{"formula": "GaAl2AsSb2", "sg": "#156", "xc": "r2SCAN meta-GGA", "volume per atom [Å^3/atom]": 27.0}
{"formula": "In3Ga3WO12", "sg": "#146", "case": "(0001) plane strained biaxially by -2%", "xc": "PET-OMat-S (machine-learned potential)", "volume per atom [Å^3/atom]": 11.6}
{"formula": "InGaAlN3", "sg": "#8", "case": "(001) plane strained biaxially by -1.5%", "xc": "PET-OMat-S (machine-learned potential)", "volume per atom [Å^3/atom]": 12.4}
{"formula": "YCo4Ni2Ga6", "sg": "#71", "xc": "DFT (PBE)", "volume per atom [Å^3/atom]": 13.7}
{"formula": "2H-WSSe", "sg": "P63mc", "xc": "optB88-vdW", "volume per atom [Å^3/atom]": 19.9}
{"formula": "SrMnSi2", "sg": "I4/mmm", "xc": "MACE-MPA-0 (machine-learned potential)", "volume per atom [Å^3/atom]": 20.8}
{"formula": "A15 Mo3Pt", "sg": "#223", "case": "[111] axis strained uniaxially by -1.6%", "experiment": "unstrained Mo3Pt (Pm-3n): volume 15.50 Å³/atom (diffraction)", "xc": "EAM (force field)", "volume per atom [Å^3/atom]": 16.0}
{"formula": "Ge5Si3", "sg": "#38", "case": "pressure: 5 GPa", "xc": "DFT (PBE)", "volume per atom [Å^3/atom]": 21.0}
{"formula": "antifluorite diiridium phosphide", "experiment": "volume 14.19 Å³/atom (diffraction)", "xc": "r2SCAN meta-GGA", "volume per atom [Å^3/atom]": 14.3}
{"formula": "Ga2NAs", "sg": "#156", "xc": "optB88-vdW", "volume per atom [Å^3/atom]": 17.3}
{"formula": "GeScSbTe4", "sg": "#119", "xc": "DFT (PBE)", "volume per atom [Å^3/atom]": 31.2}
{"formula": "Sn3SSeTe", "sg": "#8", "xc": "DFT (PBE)", "volume per atom [Å^3/atom]": 29.7}
{"formula": "InBSb2", "sg": "#160", "xc": "DFT (PBE)", "volume per atom [Å^3/atom]": 27.1}
{"formula": "Sn2GeSiO8", "sg": "#10", "xc": "DFT (PBEsol)", "volume per atom [Å^3/atom]": 10.4}
{"formula": "CoFe", "sg": "#38", "case": "(100) plane strained biaxially by -1.2%", "experiment": "unstrained CoFe (Pm-3m): volume 11.66 Å³/atom (diffraction)", "xc": "EAM (force field)", "volume per atom [Å^3/atom]": 11.2}
{"formula": "In3ScN4", "sg": "#160", "xc": "RPBE", "volume per atom [Å^3/atom]": 16.3}
{"formula": "rubidium nickel chloride", "sg": "#194", "experiment": "volume 24.74 Å³/atom (diffraction)", "xc": "DFT (PBEsol)", "volume per atom [Å^3/atom]": 23.8}
{"formula": "AlBNAs", "sg": "#187", "xc": "r²SCAN+D3(BJ)", "volume per atom [Å^3/atom]": 15.6}
{"formula": "Ge9Sn", "sg": "#44", "xc": "DFT (PBEsol)", "volume per atom [Å^3/atom]": 24.0}
{"formula": "HfZr5C3N3", "sg": "#8", "xc": "WC", "volume per atom [Å^3/atom]": 12.3}
{"formula": "6H-SiC", "sg": "P63mc", "case": "-2% biaxial strain in the (0001) plane", "experiment": "unstrained SiC (6-layer polytype, P63mc): volume 10.36 Å³/atom (diffraction)", "xc": "MACE-MPA-0 (machine-learned potential)", "volume per atom [Å^3/atom]": 10.2}
{"formula": "Zr2TaMoC4", "sg": "C2/m", "case": "-3% biaxial strain in the (100) plane", "xc": "r2SCAN meta-GGA", "volume per atom [Å^3/atom]": 11.3}
{"formula": "In2B5AlN8", "sg": "#156", "xc": "DFT (PBE)", "volume per atom [Å^3/atom]": 8.7}
{"formula": "SnSi2CGe2", "sg": "P3m1", "case": "-1% biaxial strain in the (0001) plane", "xc": "PET-MAD-S 1.6+D3(BJ) (machine-learned potential)", "volume per atom [Å^3/atom]": 18.9}